{"compound": "ZrPd2Zn", "space_group": "P63/mmc", "method": "HSE06 hybrid DFT", "formation energy [eV atom⁻¹]": -0.78}
{"compound": "La2Mn2O3Te2", "space_group": "I4/mmm", "method": "PBEsol+SOC", "magnetic moment [μ_B/atom]": 0.00}
{"compound": "ordered Sn0.5Ge0.5", "space_group": "Pmma", "system": "at 6 GPa", "method": "SOGGA", "V/N [Å3/atom]": 25.8}
{"compound": "RbSnS2F", "space_group": "P21/m", "method": "r2SCAN meta-GGA", "CBM effective mass [m₀]": 0.69}
{"compound": "Mg3Zn3Te5Se", "space_group": "Cm", "method": "rVV10", "V/N [Å3/atom]": 30.5}
{"compound": "ScIrGa2", "space_group": "Cmcm", "method": "HSE06 hybrid DFT", "calculated band gap [eV]": 0.00}
{"compound": "InY4Zn2Al", "space_group": "R-3m", "method": "SG4", "V/N [Å3/atom]": 23.2}
{"compound": "TlAgSe", "space_group": "P4/nmm", "method": "SG4", "elastic stiffness constant C11 [GPa]": 52.11, "elastic stiffness constant C12 [GPa]": 22.75, "elastic stiffness constant C13 [GPa]": 31.45, "elastic stiffness constant C33 [GPa]": 42.52, "elastic stiffness constant C44 [GPa]": -0.48}
{"compound": "ordered Hf0.25Zr0.75Br2", "space_group": "R3m", "method": "SevenNet-0+D3(BJ) (machine-learned potential)", "polycrystalline shear modulus in the Voigt-Reuss-Hill approximation [GPa]": 8.73, "Hill-averaged Young's modulus [GPa]": 23.44, "elastic stiffness constant C11 [GPa]": 75.57, "elastic stiffness constant C12 [GPa]": 34.99, "elastic stiffness constant C13 [GPa]": 6.31, "elastic stiffness constant C33 [GPa]": 23.96}
{"compound": "CaAg5Mg", "space_group": "I-4m2", "method": "GGA-PBEsol", "elastic stiffness constant C33 [GPa]": 141.6, "elastic stiffness constant C44 [GPa]": 19.60, "Hill-averaged Poisson ratio": 0.350, "polycrystalline longitudinal sound velocity [km s⁻¹]": 3.870, "transverse elastic wave velocity in the polycrystal [km s⁻¹]": 1.860, "Debye temperature from elastic constants [K]": 232.6}
{"compound": "orthorhombic tridymite (SiO2)", "space_group": "C2221", "system": "biaxial ε∥ = +0.5%, (001) plane", "method": "non-SCC DFTB (tight binding)", "V/N [Å3/atom]": 14.0, "expt.": "unstrained SiO2 (C2221): volume = 15.08 Å³/atom (diffraction)"}
{"compound": "TeAsBr", "space_group": "P63mc", "method": "DD-r2SCANH", "calculated lowest direct band-gap energy E_dir [eV]": 1.585}
{"compound": "MgLi4P2", "space_group": "P42/mnm", "method": "r2SCAN+D3(BJ)", "hole effective mass (harmonic mean over directions) [m₀]": 0.438}
{"compound": "InGaO3 II", "system": "-1.5% strain applied along the [11-20] axis", "method": "DD-r2SCANH", "calculated band gap [eV]": 4.39, "expt.": "unstrained InGaO3 (β-Ga2O3 type, C2/m): band gap = 3.3 eV (approximate)"}
{"compound": "RbMgCuSe2", "space_group": "Cmme", "method": "MS-B86bl", "formation energy [eV atom⁻¹]": -0.93}
{"compound": "Ta2FeCoNi4", "space_group": "Cmmm", "method": "PBEsol+DMFT", "largest long-lived d-shell local moment in the paramagnetic state [μB]": 1.153, "largest equal-time local magnetic moment of any d shell [μB]": 1.990, "m*/m_band": 1.988}
{"compound": "Ni9Cu2Ag", "space_group": "C2/m", "method": "MACE-MPA-0 (machine-learned potential)", "V/N [Å3/atom]": 11.7}
{"compound": "Hf2V3Ni", "space_group": "R-3m", "method": "WC", "average DOS within approximately ±0.2 eV of the Fermi level [states/eV per atom]": 0.970}
{"compound": "Cs3KAu2AsP", "space_group": "Pm", "method": "PBEsol+D3(BJ)", "V/N [Å3/atom]": 30.5}
{"compound": "Hf2TaN", "space_group": "Cmmm", "system": "using the Hf2ZrN cell parameters", "method": "HSE06 hybrid DFT", "average DOS within approximately ±0.2 eV of the Fermi level [states/eV per atom]": 0.368}
{"compound": "K2Sb2STe2Se", "space_group": "P1", "method": "GGA-PBEsol", "remark": "without LO-TO splitting", "highest optical phonon frequency at Γ [cm-1]": 316}
{"compound": "Cs2Na2HfTe4", "space_group": "C222", "method": "GGA-PBEsol", "formation energy [eV atom⁻¹]": -0.94}
{"compound": "Cu2SnCl6", "space_group": "R3", "system": "(0001) in-plane biaxial strain of +3%, no out-of-plane cell relaxation", "method": "rVV10", "remark": "without LO-TO splitting", "highest optical phonon frequency at Γ [cm-1]": 255}
{"compound": "PtBiTe", "space_group": "Pmn21", "system": "under uniaxial strain of +2.4% in the [001] direction, other dimensions fixed", "method": "r2SCAN meta-GGA", "average DOS within approximately ±0.2 eV of the Fermi level [states/eV per atom]": 0.522, "E(ε) − E(0) [meV/atom]": 6.731, "longitudinal stress in uniaxial tension (+) or compression (−) [GPa]": 3.255}